DFT results

orthorhombic Al3As2Sb [Imm2] (-2% biaxial strain in the (001) plane) was studied in PBEsol, where its strain energy Es equals 6.352 meV/atom and its average in-plane stress (tensile positive) equals -2.062 GPa.

orthorhombic Ba2SbNbO6 [Pmm2] (on the lattice of Pb2SbNbO6) was studied in PBE, where its theoretical min. direct gap equals 1.175 eV.

Within rev-vdW-DF2, trigonal GeBiSb3Te7 [P3m1] (-1.2% biaxial strain in the (0001) plane) (remark: doubtful: the gap is so narrow that the bands may be inverted) is found to have a harmonic average of the effective mass of holes over crystal directions of 0.046 m_0.

Within PBEsol, LaBiAl2O6 [R32] is found to have a conduction-band effective mass of 0.32 m_0.

Within PBE+D3(BJ), hexagonal GaBNSb [P-6m2] (on the lattice of AlBNSb) is found to have a mean NN distance of 2.008 Å and an average Ga-site bond length (3 nearest neighbors) of 2.008 Å.

tetragonal SrCaZr2O6 [P4/mmm] was studied in r²SCAN, where its D_calc equals 4.788 g/cm^3, its mean NN distance equals 2.230 Å, its lattice parameter a equals 4.130 Å, its unit-cell edge length c equals 8.258 Å and its average Ca-site bond length (12 nearest neighbors) equals 2.904 Å.

HfGeO4 [Cmmm] was studied in GW (G0W0@LDA), where its theoretical E_gap equals 3.34 eV.

Within PBE+D3(BJ), rhombohedral Bi2Sb2Se3Te3 [R3m] (-1% biaxial strain in the (0001) plane) is found to have a unit-cell edge length c of 58.93 Å, a D_calc of 7.213 g/cm^3, a mean NN distance of 2.973 Å, a shortest Sb–neighbor distance in the first coordination shell of 2.971 Å, a d_max from Sb to its first coordination shell of 3.007 Å and a strain perpendicular to the (0001) plane of 1.058 %.

orthorhombic SnGeSeTe [Pmn21] (+1.5% uniaxial strain along [100], other dimensions held) was studied in rev-vdW-DF2, where its mean NN distance equals 2.777 Å, its shortest Sn–neighbor distance in the first coordination shell equals 2.975 Å and its d_max from Sn to its first coordination shell equals 3.511 Å.

orthorhombic Ba2SnTiSe6 [Pmm2] was studied in PET-MAD-S 1.6 (machine-learned potential) (remark: without LO-TO splitting), where its highest optical phonon frequency at Γ equals 318 cm⁻¹.

Within MACE-MPA-0+D3(BJ) (machine-learned potential), 2H-GaS (remark: without LO-TO splitting) is found to have a highest optical phonon frequency at Γ of 356 cm⁻¹. In experiments on it, the highest zone-centre phonon is 360.7 cm⁻¹ (β, 293 K, A1g, Raman-active modes, Raman scattering).

Within PBE, β-MnO2 (remark: not the ground state) is found to have a maximum site-projected spin moment of 2.423 Bohr magnetons and a structural energy difference relative to the Fd-3m form of -18.65 meV/atom. Experimentally, it has an ordered moment of 2.34 μB (for Mn).

ScInSi2O7 [C2] was studied in PBE, where its shortest Si–neighbor distance in the first coordination shell equals 1.626 Å and its d_max from Si to its first coordination shell equals 1.654 Å.

Within r²SCAN, spinel Ni2GeO4 (+1.6% biaxial strain in the (001) plane) is found to have a net spin moment of 0.57 Bohr magnetons per atom.

hexagonal BaAuBi [P63/mmc] was studied in r²SCAN, where its compression modulus equals 44 GPa.

monoclinic TaVO5 [P2/m] was studied in PBEsol, where its average V-site bond length (6 nearest neighbors) equals 1.879 Å.

Within PBEsol, hexagonal BaFe2Se4 [P6322] is found to have a D_calc of 4.725 g/cm^3, a mean NN distance of 2.453 Å, a lattice parameter a of 6.302 Å, a unit-cell edge length c of 11.54 Å and an average Se-site bond length (2 nearest neighbors) of 2.292 Å.

trigonal MgZnO2 [P3m1] was studied in HSE06@PBE, where its theoretical E_gap equals 3.40 eV. When Mg0.5Zn0.5O (alloy) is measured, the band gap is 4.5 eV (film, metastable solid solution).

rutile VO2 [P42/mnm] (+0.75% shear strain between [001] and [110]) was studied in PBE, where its electronic density of states near the Fermi level (within about 0.2 eV) equals 0.512 states/eV per atom, its spin polarization near the Fermi level equals 96.57 %, its maximum site-projected spin moment equals 1.051 Bohr magnetons, its strain energy Es equals 0.221 meV/atom and its shear stress τ equals 0.950 GPa.

monoclinic K2PbSiTe4 [C2/m] (-1.5% biaxial strain in the (001) plane) was studied in MACE-MPA-0 (machine-learned potential), where its strain energy Es equals 2.380 meV/atom and its average in-plane stress (tensile positive) equals -0.765 GPa.

Within PBEsol, tetragonal CdGeS2 [I4/mcm] is found to have a D_calc of 4.141 g/cm^3, a mean NN distance of 2.431 Å, a lattice parameter a of 8.305 Å, a unit-cell edge length c of 5.795 Å and an average Ge-site bond length (4 nearest neighbors) of 2.275 Å.

tetragonal La2RuAlO6 [P4/mmm] was studied in SevenNet-0 (machine-learned potential), where its lowest zone-center optical phonon frequency (negative if imaginary) equals -83.66 cm⁻¹.

Within PET-OMAD-S (machine-learned potential), trigonal NaLi5P2 [P3m1] (-2% biaxial strain in the (0001) plane) is found to have a strain energy Es of 3.897 meV/atom and an average in-plane stress (tensile positive) of -2.059 GPa.

Within rSCAN, hexagonal close-packed Ru (+2.25% biaxial strain in the (10-10) plane) is found to have an electronic density of states near the Fermi level (within about 0.2 eV) of 0.843 states/eV per atom, an average Fermi velocity of 6.363 10⁵ m/s, a strain energy Es of 27.23 meV/atom and an average in-plane stress (tensile positive) of 14.19 GPa.

orthorhombic LiH2OCl [Cmcm] (+1.5% biaxial strain in the (100) plane) was studied in r²SCAN (remark: without LO-TO splitting), where its highest optical phonon frequency at Γ equals 3532 cm⁻¹.

Within PBEsol, tetragonal La2HgSnO6 [P4/mmm] is found to have a volume of 14.6 A^3/atom.

Within PET-OMat-S (machine-learned potential), trigonal MoMnP2 [P-3m1] is found to have a volume of 13.6 A^3/atom.

tetragonal BaSe3 [P-421m] was studied in PET-OMAD-S (machine-learned potential), where its volume equals 27.1 A^3/atom. As measured, BaSe3 (P-421m) has a volume of 28.15 Å³/atom (diffraction).

hexagonal TiZrN2 [P-6m2] (+3% biaxial strain in the (10-10) plane) was studied in LDA, where its unit-cell edge length c equals 5.383 Å, its D_calc equals 6.410 g/cm^3, its mean NN distance equals 2.153 Å, its shortest Ti–neighbor distance in the first coordination shell equals 2.127 Å, its d_max from Ti to its first coordination shell equals 2.196 Å and its strain perpendicular to the (10-10) plane equals -1.632 %.

Within WC, Cs2PbCdCl6 [P4/mmm] is found to have a harmonic average of the effective mass of holes over crystal directions of 0.239 m_0.

TiWCN [P3m1] (-1% uniaxial strain along [0001]) was studied in PBE, where its net spin moment equals 0.20 Bohr magnetons per atom.

monoclinic W2MoGeSi5 [Cm] was studied in r²SCAN, where its shortest Mo–neighbor distance in the first coordination shell equals 2.590 Å and its d_max from Mo to its first coordination shell equals 2.651 Å.